Calculated properties

[r²SCAN] Sr4Ag2O (I4/mmm): mean atomic volume = 29.9 Å^3/atom
[r²SCAN] Mn5Sb2 (Ibam): mean atomic volume = 16.8 Å^3/atom
[r²SCAN] Ga5LaZn2 (Immm): mean atomic volume = 19.0 Å^3/atom
[r²SCAN] Pt3Si5Sr2 (Ibam): mean atomic volume = 18.1 Å^3/atom
[r²SCAN] CoSiZr4 (P4/mcc): mean atomic volume = 19.0 Å^3/atom
[r2SCAN+rVV10] C16H12Cl2HgN4O2 (P-1): mean atomic volume = 10.7 Å^3/atom; vs experiment: volume 11.27 Å³/atom (85 K, diffraction)
[r2SCAN+rVV10] Br8MgTl2 (C2/c): mean atomic volume = 32.5 Å^3/atom
[r²SCAN] AgAu4Ga3Sr2 (P-4m2): mean atomic volume = 21.8 Å^3/atom
[r²SCAN] YZr2 (Cmcm): mean atomic volume = 26.2 Å^3/atom
[r2SCAN+rVV10] Br6CaHgRb2 (P2_1/c): mean atomic volume = 33.2 Å^3/atom
[r2SCAN+U] F12Tl2V3Zn (C2/m): mean atomic volume = 15.8 Å^3/atom
[r²SCAN] Ca2MgPt3 (R-3m): mean atomic volume = 19.1 Å^3/atom
[r²SCAN] K5SbO5 (C2): mean atomic volume = 19.1 Å^3/atom
[r²SCAN] HfNbMo (Imma): mean atomic volume = 18.8 Å^3/atom
[r²SCAN] Eu2BiVO6 (Cmc21): mean atomic volume = 15.7 Å^3/atom
[r2SCAN+rVV10] Ra2SrBi2 (Cmc21): mean atomic volume = 48.3 Å^3/atom